Calculated properties

Crystal & Space group & Functional & Volume [Å³/atom] & measured \\
\hline
Cs2PtSb2 & #63 & HSEsol & 38 & - \\
NaBiV2O6 & #99 & r2SCAN+rVV10 & 12 & - \\
CuMnF4 & #26 & r2SCAN+rVV10 & 11 & - \\
Rb2NaMoF6 & #225 & GGA-PBE & 17 & volume 16.08 Å³/atom (diffraction) \\
K2ThIrO6 & #225 & r²SCAN & 15 & - \\
HfTiH6 & Pmna & r²SCAN & 6 & - \\
BeAl2S4 & #227 & GGA-PBE & 17 & - \\
Mg2NCl & #166 & HSE06 & 14 & - \\
InTaF6 & #148 & r²SCAN & 19 & - \\
NaSr3Zn5 & Fdd2 & r²SCAN & 27 & - \\
LiMgFeF6 & #149 & r2SCAN+U & 10 & - \\
TlVMo3S8 & #166 & r²SCAN & 23 & - \\
AgScSe2 & Pccn & r2SCAN+rVV10 & 22 & - \\
K2PdI6 & #225 & r2SCAN+rVV10 & 37 & - \\
BiCuSeCl2 & #62 & r2SCAN+D4 & 23 & - \\
TlI & #160 & r2SCAN+rVV10 & 45 & TlI (Pm-3m): volume 36.99 Å³/atom (diffraction) \\
Fe12As5 & R32 & GGA-PBE & 12 & Fe12As5 (R3): volume 12.74 Å³/atom (diffraction) \\
W2ReBC & #63 & r²SCAN & 11 & - \\
L10 CuAu & #123 & GGA-PBE & 15 & volume 14.39 Å³/atom (diffraction) \\
Lu3GeN & #221 & GGA-PBE & 19 & - \\
TlLuO2 & #166 & r²SCAN & 16 & - \\
NaCaFeF6 & #149 & r2SCAN+U & 14 & - \\
La4Sn9Ge & #38 & r²SCAN & 28 & - \\
Sc3AlO & #221 & GGA-PBE & 17 & - \\